DFT results

## LaFeO3 (space group R-3c), at 8 GPa
GGA-PBE results
density of electronic states g(E) within roughly 0.2 eV on either side of the Fermi level: 0.525 states/eV per atom
spin polarisation in the vicinity of the Fermi level: -65.43 %
largest local magnetic moment (spin contribution): 2.354 μ_B
expt.: LaFeO3 (Pnma) at ambient pressure: ordered moment 4.6 μB (for Fe)

## Al4ZrC4 (space group P-3m1)
GGA-PBEsol results
density of electronic states g(E) within roughly 0.4 eV on either side of the Fermi level: 0.118 states/eV per atom

## V2Se5 (space group I4/mmm), P = 2 GPa
revPBE results
density of electronic states g(E) within roughly 0.2 eV on either side of the Fermi level: 0.750 states/eV per atom

## MoReSe4 (space group P-6m2), P = 4.5 GPa
rev-vdW-DF2 results
density of electronic states g(E) within roughly 0.2 eV on either side of the Fermi level: 0.513 states/eV per atom

## HfZrTiN3 (space group P3m1)
vdW-DF2 results
calculated band gap: 0.00 eV

## Ni (space group Fm-3m)
PET-OMat-S (machine-learned potential) results
atomic volume: 10.8 Å3/atom
expt.: volume 10.94 Å³/atom (diffraction)

## monoclinic Ag2CO3, [010] axis strained uniaxially by -2.4%
HSE06@PBE results
calculated minimum direct energy gap: 2.642 eV

## hcp Y (space group P6_3/mmc), P = 8 GPa
GGA-PBE results
volumetric change: -14.71 %

## Al2SeS, sheet, +1% biaxial strain in its plane
GGA-PBEsol results
direction-averaged hole mass m_h (harmonic mean): 2.572 mₑ

## SnGe2Si3N8 (space group C2/m)
PET-OMat-S (machine-learned potential) results
remark: without LO-TO splitting
maximum zone-center phonon frequency (no LO-TO splitting): 833 cm^-1

## ZnSiO3 (space group Cm)
MACE-MPA-0 (machine-learned potential) results
formation enthalpy: -2.12 eV per atom
expt.: ZnSiO3 (phase not stated): formation enthalpy -2.555 eV/atom (298 K)

## VWC2 (space group P-6m2)
GGA-PBE results
formation enthalpy: -0.18 eV per atom

## SnSi5C6 (space group P3m1)
r²SCAN results
direction-averaged hole mass m_h (harmonic mean): 0.603 mₑ
VRH shear modulus G: 169.6 GPa
VRH-averaged elastic modulus E: 399.3 GPa
elastic tensor component C11: 449.6 GPa
elastic tensor component C12: 102.0 GPa

## MgO (space group Fm-3m), +2% biaxial strain in the (001) plane
CHGNet 0.3.0 (machine-learned potential) results
strain energy E_s: 5.578 meV/atom
mean in-plane stress σ_∥ (positive = tensile): 4.386 GPa

## ReNiPt4Ga2 (space group R-3m)
PET-OMat-S (machine-learned potential) results
lowest zone-center optical phonon frequency (negative if imaginary): 29.31 cm^-1

## inverse perovskite La3InO
GGA-PBEsol results
mass density: 7.231 g/cm^3
mean nearest-neighbor separation: 2.712 Å
lattice parameter a: 5.010 Å
⟨d_NN⟩ (La site, 2-fold coordination): 2.505 Å
expt.: a = 5.072 Å (X-ray powder diffraction)

## Mg2Pb3S4Se (space group Imm2), +3% biaxial strain in the (001) plane
PET-MAD-S 1.6 (machine-learned potential) results
strain energy E_s: 13.03 meV/atom
mean in-plane stress σ_∥ (positive = tensile): 2.838 GPa

## niccolite (NiAs), P = 2.5 GPa
revPBE results
density of electronic states g(E) within roughly 0.2 eV on either side of the Fermi level: 0.583 states/eV per atom
mean Fermi speed: 5.306 10⁵ m/s

## NbB2 (space group P6/mmm), in the unit cell of ZrB2
r²SCAN results
lowest zone-center optical phonon frequency (negative if imaginary): 333.7 cm^-1

## HfZr (space group P-6m2), P = 1.5 GPa
GGA-PBEsol results
density of electronic states g(E) within roughly 0.2 eV on either side of the Fermi level: 0.896 states/eV per atom
mean Fermi speed: 3.055 10⁵ m/s

## GeSi5 (space group P3m1)
HSE06@PBE results
calculated minimum direct energy gap: 1.832 eV

## AlB3N3P (space group Cm), +3% equibiaxial strain in (001)
GGA-PBEsol results
strain energy E_s: 19.30 meV/atom
mean in-plane stress σ_∥ (positive = tensile): 10.16 GPa

## Sc3GaN4 (space group Cmmm)
GGA-PBEsol results
mass density: 5.004 g/cm^3
mean nearest-neighbor separation: 2.184 Å
lattice parameter a: 6.187 Å
length of lattice vector b: 8.951 Å
lattice constant c: 3.124 Å
⟨d_NN⟩ (Ga site, 6-fold coordination): 2.198 Å

## Ta6AlSiC4 (space group P-6m2)
PET-OMAD-S (machine-learned potential) results
VRH shear modulus G: 117.0 GPa
VRH-averaged elastic modulus E: 298.6 GPa
elastic tensor component C11: 339.5 GPa
elastic tensor component C12: 127.0 GPa
elastic tensor component C13: 184.0 GPa
elastic tensor component C33: 339.2 GPa